Computed values

orthorhombic perovskite BaTiO₃, (001) biaxial strain, ε = -0.8%
functional: DFT (PBEsol)
remark: without LO-TO splitting
top zone-centre optical mode: 522 cm-1
expt.: unstrained BaTiO3 (Amm2): highest zone-centre phonon = 532 cm⁻¹ (Raman scattering)

Ga₇P₂As₅ (R3m, rhombohedral)
functional: DFT (r2SCAN)
direction-averaged hole mass mh (harmonic mean): 0.158 m₀

Hf₃Sn₃N₈ (R3̄m, rhombohedral)
functional: HSE06@PBE
calculated energy band gap: 1.33 eV

Pb2HfSnO6 (P4/mmm)
functional: DFT (PBEsol)
volume per atom: 13.6 Å³ per atom

rock-salt CdTe
functional: WC
density of states N(E) averaged over approximately EF ± 0.2 eV: 0.437 states/eV per atom
Fermi velocity averaged over the Fermi surface: 5.897 10⁵ m/s

Cd₃Se₃O₁₀ (P2₁, monoclinic)
functional: DFT (PBE)
remark: doubtful: it includes the strain energy of another functional's geometry
formation energy from the elements: -0.90 eV/atom

Si₂CO₆ (C2, monoclinic), at a pressure of 8 GPa
functional: DFT-LDA
distance from C to its farthest first-shell neighbor: 1.377 Å
relative volume change: -7.843 %

In8TeSSe6 (R3m)
functional: r2SCAN+D3(BJ)
direction-averaged hole mass mh (harmonic mean): 0.207 m₀

TiSSe (P3m1)
functional: PBE+D3(BJ)
elastic stiffness c13: 14.56 GPa
elastic stiffness c33: 51.63 GPa
elastic stiffness c44: 19.72 GPa

AlBNSb (Pmm2, orthorhombic)
functional: DFT (PBEsol)
volume per atom: 14.4 Å³ per atom

Zn₂HfSnO₆ (R3, rhombohedral)
functional: r2SCAN+rVV10
conduction-band effective mass: 0.31 m₀

AgO₂ (Cmcm, orthorhombic)
functional: vdW-DF
formation energy from the elements: 0.26 eV/atom

HfTi₃AlN₃ (P6̄m2, hexagonal)
functional: PET-OMat-S (machine-learned potential)
elastic stiffness c44: 138.1 GPa
Poisson's ratio (Voigt–Reuss–Hill average): 0.218
longitudinal sound speed in the polycrystalline material: 7.276 km/s
transverse sound velocity vt of the polycrystalline aggregate: 4.368 km/s
Debye temperature from elastic constants: 626.9 K

AlB₅Sb₆ (Amm2, orthorhombic)
functional: DFT-LDA
remark: doubtful: it includes the strain energy of another functional's geometry
formation energy from the elements: 0.91 eV/atom

Al6PAs2Sb3 (P3m1)
functional: PET-OMat-S (machine-learned potential)
volume per atom: 26.3 Å³ per atom

LiPtF6 (R-3), +1.5% biaxial strain in the (0001) plane, other dimensions held
functional: rSCAN
calculated energy band gap: 0.00 eV